Simulation summary

In4 Pt3 in C2/m, No. 12; r2SCAN meta-GGA; volume: 20.8 Å³ per atom
In1 La1 Ni4 in Cmmm, No. 65; r2SCAN meta-GGA; volume: 15.8 Å³ per atom
B1 Cs1 Na2 O3 in Pmmn, No. 59; r2SCAN meta-GGA; volume: 14.4 Å³ per atom [experiment: volume = 14.52 Å³/atom (diffraction)]
Cd2Nb2O7 in Fd-3m; r2SCAN meta-GGA; volume: 12.7 Å³ per atom [experiment: volume = 12.67 Å³/atom (diffraction)]